compound	symmetry	system	measured	functional	remark	result
MoWS2Se2	Cm	-	-	rVV10	-	maximum phonon frequency at Γ (simulation cell) 404.7 cm^-1; enthalpy of mixing ΔH_mix from the Cm end members MoSSe and WSSe -2.479 meV/atom
CaPtAuIn	R3m	-	-	AM05	-	atomic volume 21.4 Å³ per atom
In6As5N	P31m	-	-	PBEsol	-	atomic volume 25.5 Å³ per atom
alpha-Bi2SeO5	Aem2	+4.5% biaxial strain in the (001) plane	-	r2SCAN+D3(BJ)	without LO-TO splitting	highest phonon wavenumber at q = 0 (without LO–TO splitting) 813 cm^-1
NbAs	I41md	+1.8% shear strain between [100] and [001]	NbAs (I41md): highest zone-centre phonon 268 cm⁻¹ (at room temperature, by Raman spectroscopy, on a single crystal)	N12	without LO-TO splitting	highest phonon wavenumber at q = 0 (without LO–TO splitting) 286 cm^-1
Rb3LuBr5Cl	P1	-	-	r2SCAN	-	m_e* 0.41 m0
AlInPSb	Cm	-	-	HISS	doubtful: it includes the strain energy of another functional's geometry	enthalpy of mixing ΔH_mix from the Cm end members Al2PSb and In2PSb -4.864 meV/atom
Hf3Ru2Ni	P4/mmm	-	-	SOGGA	-	atomic volume 16.0 Å³ per atom